Simulation summary

| Compound | Space group | System | Theory | Volume [Å3/atom] | experimental value |
|---|---|---|---|---|---|
| Al4CuIr5 | P4/mmm | - | r2SCAN | 13.3 | - |
| Cu4Pd3Pt | Im-3m | - | r2SCAN+SOC | 13.2 | - |
| cesium lead bromide (CsPbBr3) | Cmcm | -1% uniaxial strain parallel to [100] | HSE06 | 39.7 | unstrained CsPbBr3 (Pnma): volume 39.83 Å³/atom (diffraction) |
| BaFeO6Te | P312 | - | mBEEF | 14.6 | - |
| Cd4S3Te | Pm | - | Stillinger-Weber (force field) | 26.9 | - |
| CsSrBi | P4/nmm | at 2 GPa | PBEsol | 43.5 | - |
| Mg2Ni3Si Laves phase | - | - | TM | 12.8 | - |
| GeSi3Ti3Zr | Pm | - | PET-OMat-S (machine-learned potential) | 16.0 | - |
| Al4CeGa2Ir | P4/mmm | at 6 GPa | PBEsol | 17.1 | - |
| Ag2AlGaSe6Zn2 | P1 | -4.5% uniaxial strain parallel to [010] | PBEsol | 23.2 | - |
| MgPb4Se4Te | R3m | - | PET-OMAD-S (machine-learned potential) | 27.8 | - |
| AgAuCe2Ge2 | P3m1 | - | r2SCAN | 23.1 | - |
| 2H delafossite CuO2Y | - | -1.5% biaxial strain parallel to (0001) | r2SCAN | 15.0 | - |
| CsCuF6Ge | P312 | - | PBE0 | 18.9 | - |
| Al4NiRh2 | R-3m | -1.5% biaxial strain parallel to (0001) | PBEsol | 13.9 | - |
| L12 Rh3Ti | - | +2.4% biaxial strain parallel to (110) | MACE-MPA-0 (machine-learned potential) | 14.9 | unstrained Rh3Ti (Pm-3m): volume 13.96 Å³/atom (diffraction) |
| C2CrN2W3 | P3m1 | - | PBEsol | 9.6 | - |
| Nb2Zr2CN3 | R-3m | - | r2SCAN | 11.6 | - |
| Ag8In3Sn | R3m | - | HSE06 | 20.5 | - |
| Cu2O2Sr | I41/amd | - | PBEsol | 14.4 | - |
| Co2RhTa | P4/mmm | -1% biaxial strain parallel to (100) | r2SCAN | 12.6 | - |
| As3Ga4In3Sb4 | R3m | +2.4% biaxial strain parallel to (0001) | r2SCAN | 29.9 | - |
| CdHg2S5Zn2 | R3m | - | MACE-MPA-0+D3(BJ) (machine-learned potential) | 23.1 | - |
| CoNi4Ru2Al4 | P3m1 | - | PBEsol | 12.6 | - |
| Al2In3N5 | C2/m | - | PET-OMAD-S (machine-learned potential) | 10.9 | - |
| GaGePt6 | I-42m | -0.8% biaxial strain parallel to (001) | r2SCAN | 15.0 | - |
| AuBi3Na2S8Zr | C2/m | - | PET-OMat-S (machine-learned potential) | 25.4 | - |
| Nb2Mo5 | C2/m | - | PBEsol | 15.9 | - |
| PbW3 | Pm-3n | +1% biaxial strain parallel to (111) | r2SCAN+rVV10 | 17.2 | - |
| Co6NiPd | Pm | - | PBEsol | 11.0 | - |
| MnGe4Se5 | Immm | - | r2SCAN | 21.8 | - |
| C4N5S3 | P-1 | at 4 GPa | LDA | 11.0 | C4N5S3 (P-1) at ambient pressure: volume 14.26 Å³/atom (293 K, diffraction) |